Calculated properties

According to r2SCAN, PtPb4 (space group Ccce) (same cell size and shape as PtSn4) has a density of states N(E) averaged over approximately EF ± 0.2 eV of 0.332 states/eV per atom.

At the rev-vdW-DF2 level, H2SeO3 (space group P1) shows an electron effective mass of 1.18 m_0.

At the LDA level, ZrSnS2Se2 (space group Pm) (+3.6% biaxial strain in the (100) plane, other dimensions held) shows an E(ε) − E(0) of 23.59 meV per atom and a mean in-plane normal stress in the tension-positive convention of 3.709 GPa.

At the MACE-MPA-0 (machine-learned potential) level, CoNiSi4 (space group R-3m) shows a V/N of 13.1 A^3/atom.

According to GFN1-xTB (tight binding), HfGeSi4N8 (space group Pm) has a Hill shear modulus of 41.16 GPa, a VRH Young's modulus of 111.3 GPa, a Poisson's ratio νH in the Hill approximation of 0.351, a vL (polycrystal) of 6.230 km s⁻¹ and a shear sound speed (polycrystalline) of 2.981 km s⁻¹.

At the LAK level, TiZr2NbSi4 (space group Pmm2) shows a density of states N(E) averaged over approximately EF ± 0.2 eV of 0.497 states/eV per atom.

At the HSE03 level, MgSnN2 (space group P3m1) (-3% biaxial strain in the (0001) plane, other dimensions held) shows a calculated smallest valence-to-conduction band gap at the same k-point of 0.717 eV. Measurements on unstrained MgSnN2 (alloy, Fm-3m) find a band gap of 2.3 eV.

At the r2SCAN level, Cu2CoSnS4 (space group Fmm2) (ε_[010] = +3%, uniaxial) shows a max. atomic spin moment ms of 2.322 Bohr magnetons, an E(ε) − E(0) of 5.020 meV per atom and a tension-positive uniaxial stress of 2.818 GPa.